Computed values

r2SCAN meta-GGA predicts that In$_3$BAs$_3$Sb in Pm, monoclinic has a cell volume per atom of 26 A^3/atom.
DFT (PBEsol) gives LiNaCsAs in R3m, rhombohedral a cell volume per atom of 32 A^3/atom.
GFN1-xTB (tight binding) predicts that Al$_5$P$_4$As in I$\bar{4}$, tetragonal (under 1.5 GPa) has a cell volume per atom of 21 A^3/atom.
MS1 predicts that Cd$_2$NaRbP$_2$ in P4mm, tetragonal has a cell volume per atom of 26 A^3/atom.
PBEsol+D3(BJ) predicts that Mg$_5$STe$_4$ in I$\bar{4}$, tetragonal has a cell volume per atom of 30 A^3/atom.
MACE-MPA-0 (machine-learned potential) gives Ga$_2$RhMg$_3$ in Immm, orthorhombic (uniaxial [100] strain of -1%) (remark: doubtful: it relaxed to a cell whose proportions differ from the given one's by over 8%) a cell volume per atom of 18 A^3/atom.
MS0 gives Zn$_2$CdS$_2$Se in I$\bar{4}$m2, tetragonal (under 1 GPa) a cell volume per atom of 22 A^3/atom.
r2SCAN meta-GGA predicts that Au$_2$CaSr in Fm$\bar{3}$m, cubic has a cell volume per atom of 26 A^3/atom.
SevenNet-0 (machine-learned potential) predicts that Zn$_3$Zr$_2$Si in Pmm2, orthorhombic has a cell volume per atom of 17 A^3/atom.
DFT-LDA gives PtMn in Pmma, orthorhombic (remark: not the ground state; doubtful: it relaxed to a cell whose proportions differ from the given one's by over 8%) a cell volume per atom of 12 A^3/atom. Experimentally, PtMn (P4/mmm) has a volume of 14.66 Å³/atom (diffraction).
BEEF-vdW predicts that Sn$_2$S$_3$ in C2/m, monoclinic has a cell volume per atom of 25 A^3/atom. Experimentally, Sn2S3 (Pnma) has a volume of 23.28 Å³/atom (diffraction).
vdW-DF3-opt2 gives Hf2PdSb3 in P-4m2 a cell volume per atom of 22 A^3/atom.
SevenNet-0 (machine-learned potential) gives Al$_2$Co$_5$ in R$\bar{3}$m, rhombohedral a cell volume per atom of 11 A^3/atom.
r2SCAN meta-GGA gives bcc K ((001) in-plane biaxial strain of +2%) a cell volume per atom of 77 A^3/atom. When unstrained K (Im-3m) is measured, the volume is 72.23 Å³/atom (78 K, diffraction).
r2SCAN meta-GGA gives Ni$_3$Mo in R$\bar{3}$m, rhombohedral a cell volume per atom of 12 A^3/atom. When Ni3Mo (Pmmn) is measured, the volume is 11.90 Å³/atom (diffraction).
DFT-LDA gives rock-salt SiC in Fm$\bar{3}$m, cubic a cell volume per atom of 8 A^3/atom. In experiments on SiC (R3m), the volume is 10.33 Å³/atom (diffraction).